First-principles data

C1 Si1 (P3m1), pressure: 2.5 GPa / Tersoff (force field) / atomic volume 10.0 Å³/atom; vs lab value: C1 Si1 (R3m) at ambient pressure: volume = 10.33 Å³/atom (diffraction)
intermetallic Cu3Al (Pm-3n) / EAM (force field) / atomic volume 13.4 Å³/atom
NiCl (nickel chloride) (Fm-3m) / PBE / atomic volume 15.5 Å³/atom
fcc Li / LDA / atomic volume 19.2 Å³/atom; vs lab value: volume = 21.35 Å³/atom (diffraction)
hcp Ag, -0.5% (0001) biaxial strain / PBE / atomic volume 17.8 Å³/atom; vs lab value: unstrained Ag (P63/mmc): volume = 17.81 Å³/atom (diffraction)
gamma-MoC (P-6m2), at 5 GPa / CHGNet 0.3.0 (machine-learned potential) / atomic volume 10.3 Å³/atom
intermetallic HfPd2 (I4/mmm) / LDA / atomic volume 15.9 Å³/atom
Al1 Sb1 (Pmmn) / PBE+rVV10L / atomic volume 24.1 Å³/atom; vs lab value: Al1 Sb1 (F-43m): volume = 28.86 Å³/atom (diffraction)
face-centered cubic Zr / MEAM (force field) / atomic volume 23.3 Å³/atom; vs lab value: Zr (Im-3m): volume = 23.72 Å³/atom (diffraction)
Ti2HfC3 (titanium hafnium carbide) (I4/mmm) / PBEsol / atomic volume 10.8 Å³/atom
intermetallic Hf2Al (I4/mcm) / SevenNet-l3i5 (machine-learned potential) / atomic volume 20.4 Å³/atom
Nb3VN4 (niobium vanadium nitride) (P-6m2) / PET-OMat-S (machine-learned potential) / atomic volume 10.4 Å³/atom